First-principles data

Al₃FeMn₂ in P4/mmm, no. 123, (1 1 0) surface plane, 8.0 Å thick film
functional: vdW-DF
remark: doubtful: it includes the strain energy of another functional's geometry
surface energy: 1.79 J m-2

AlMg₂NaS₄ in I-42m, no. 121, (1 0 0) surface plane, 9.0 Å thick film
functional: r2SCAN+rVV10
ionization potential: 6.28 eV

Mo₄W₃Ta₄ in C2/m, no. 12, (1 1 0) surface plane, 8.9 Å thick film
functional: DFT (r2SCAN)
nearest-neighbor distance averaged over all atoms: 2.653 Å
slab thickness d between the centres of the outermost atoms: 8.029 Å
minimum distance between any two atoms: 2.561 Å

FeNbP in Pnma, no. 62
functional: DFT (LDA)
cell volume per atom: 12.3 Å3/atom

Pd₂Cr₂C in R-3m, no. 166, (10-11) surface plane, 4.8 Å thick film
functional: hybrid DFT (HSE06)
remark: doubtful: it includes the strain energy of another functional's geometry
surface energy: 0.60 J m-2

Ga₂Ni₄Y₂Sr in C2/m, no. 12
functional: MACE-MPA-0 (machine-learned potential)
VRH shear modulus G: 33.05 GPa
VRH Young's modulus: 86.62 GPa
Poisson's ratio (Voigt–Reuss–Hill average): 0.310
aggregate compressional wave velocity VP: 4.395 km s⁻¹
transverse acoustic velocity vT in polycrystalline form: 2.305 km s⁻¹
Debye temperature from elastic constants: 287.8 K

vesignieite BaH₂Cu₃V₂O₁₀ in C2/m, no. 12
functional: r2SCAN0
remark: not the ground state; doubtful
computed largest spacing between adjacent energy levels near the Fermi level: 4.478 eV

RhPtLaGe₂ in P4/nmm, no. 129
functional: DFT (LDA)
D(E) averaged from about 0.2 eV below to about 0.2 eV above EF: 0.474 states/eV per atom

Ni₇CuAg₂Ca₂ in Pm, no. 6
functional: SevenNet-0 (machine-learned potential)
B0: 110 GPa

ZnSnO3 in Pnma
functional: DFT-PBEsol
computed band gap: 1.24 eV
experiment: ZnSnO3 (phase not stated): band gap 3.5 eV (1e+20 carriers per cm³)

Bi₂AcLi₂K in P-3m1, no. 164, (11-20) surface plane, 4.9 Å thick film
functional: hybrid DFT (HSE06)
computed band gap: 1.19 eV

GeO2 in Ibam
functional: MACE-MPA-0 (machine-learned potential)
cell volume per atom: 15.5 Å3/atom
experiment: GeO2 (P42/mnm): volume 9.21 Å³/atom (diffraction)